PBE gives neutral interstitial S in Hf₂S (P6₃/mmc) (supercell of 24 atoms) (remark: doubtful: the average over energy may be far from the value at the Fermi level itself, and can even change the other way) a density of states within about 0.4 eV of the Fermi level of 0.479 states/eV per atom.
optB88-vdW predicts that a neutral vacant Se site in WSSe (P6̄m2) (supercell of 24 atoms) has a theoretical widest gap near the Fermi level of 0.709 eV and a theoretical gap between filled and empty levels of 0.709 eV. Measurements on WSSe (P3m1) find an optical gap of 1.9 eV (film, 1 layer, 0 K, photoluminescence).
vdW-DF-cx predicts that a Se dopant on a Sb site (site 2 of 5) in Ga₆InAs₂Sb₅ (R3m) (dopant: Se, 20%) has a density of states within about 0.4 eV of the Fermi level of 0.126 states/eV per atom.
r2SCAN predicts that Sn₂AuIrZr₂ (R3m) (remark: doubtful: it includes the strain energy of another functional's geometry) has a formation energy of -0.85 eV/atom.
LDA predicts that a (010) slab of NiPtSi₂ (Pmc2₁) (11.6 Å slab) (remark: doubtful: it includes the strain energy of another functional's geometry) has a surface energy of 2.60 J/m2.
PBEsol gives a N dopant on a C site (next to 3 Si and 1 Sn) in Sn₂Si₃C₄Ge (P3m1) (1 out of 16) (remark: doubtful: it includes the strain energy of another functional's geometry) a substitution energy of -0.16 eV.
PBE gives a neutral Se vacancy in a sheet of Ga2SeS (36-atom cell) (remark: doubtful) an electron affinity of 4.55 eV.
PET-OMat-S (machine-learned potential) gives Pt₃NiCo₄B₄ (Amm2) (remark: doubtful: the cell and its end members may not have kept one structure) an energy of mixing from CoNiB and CoPtB in the Fmmm structure of -19.82 meV/atom.
PBEsol predicts that Mg₂Na₂SbP (Cm) has a bulk modulus of 22 GPa.
HSE06@PBE predicts that a (100) slab of BiCdS₂Br (C2/m) (6.6 Å slab) has a theoretical band gap of 1.78 eV.
PBEsol gives NiCo₃Hf₆Si₆ (Cm) a formation energy of -0.92 eV/atom.
MACE-MPA-0 (machine-learned potential) gives a neutral vacant O site (site 2 of 4) in Zn₂MgO₃ (Pmm2) (24-atom host supercell, chemical potentials taken from the elemental phases) a formation energy of 4.75 eV.
PBEsol predicts that a Cd dopant on an Al site (site 1 of 4) in ordered Ga₀.₂Al₀.₈P (Cm) (1 out of 12) (remark: doubtful: it includes the strain energy of another functional's geometry) has a substitution energy of 2.00 eV.
PET-OMAD-S (machine-learned potential) predicts that a Si dopant on a P site (site 2 of 2) in ordered InP₀.₄As₀.₆ (Cm) (1 out of 6) has a substitution energy of 1.34 eV.
rSCAN gives a (001) slab of LiF (22.0 Å slab) (remark: doubtful: it includes the strain energy of another functional's geometry) a surface energy of 0.45 J/m2. Experimentally, LiF (Fm-3m) has a surface energy of 0.34 J/m² (single crystal, solid-vapour).
LDA gives the (110) surface of Li2AgPd (Fm-3m) (8.4 Å film) a mean distance to the nearest neighbour of 2.561 Å, a distance between the film's outermost nuclei of 7.089 Å and a shortest distance between two atoms of 2.515 Å.